Task: estimate the r²SCAN result for TiNiGe (#62).
Answer: a-axis length 6.229 Å, b 3.724 Å, lattice parameter c 7.092 Å, ρ_calc 7.235 g/cc, average nearest-neighbor distance ⟨dNN⟩ 2.436 Å and shortest bond length from Ti to its first coordination sphere 2.603 Å
When TiNiGe (Pnma) is measured, a = 6.244, b = 3.747, c = 7.147 Å (powder, experimental cell quoted from ICSD 53862, on the paper's own axes) and the density is 7.11 g/cm³ (NiTiSi type, 293 K, X-ray density, X-ray diffraction).

Task: estimate the GGA-PBEsol result for ScRh2Ag (#123).
Answer: ΘD (elastic) 359.4 K

Task: estimate the BLYP result for K2MgI4 (#139) (remark: without LO-TO splitting).
Answer: highest Γ-point phonon frequency 175 cm⁻¹

Task: estimate the PET-OMAD-S (machine-learned potential) result for In2Ga2PAs3 (#156) (+3.6% uniaxial strain along [0001]).
Answer: lowest optical phonon frequency at Γ (imaginary shown as negative) 36.56 cm⁻¹

Q: What does r²SCAN give for SnSi4C5 (#82)?
A: The formation energy is -0.11 eV per atom.

Q: What does HSE give for Cu3AsSe4 (#215)?
A: The lowest optical phonon frequency at Γ (imaginary shown as negative) is 55.89 cm⁻¹.

Q: What does HSE give for ScAlPAs (#9)?
A: The effective mass of electrons is 1.01 m_e.

Q: What does TASK give for Al3PAs2 (#44)?
A: The directionally averaged hole effective mass (harmonic mean) is 0.327 m_e.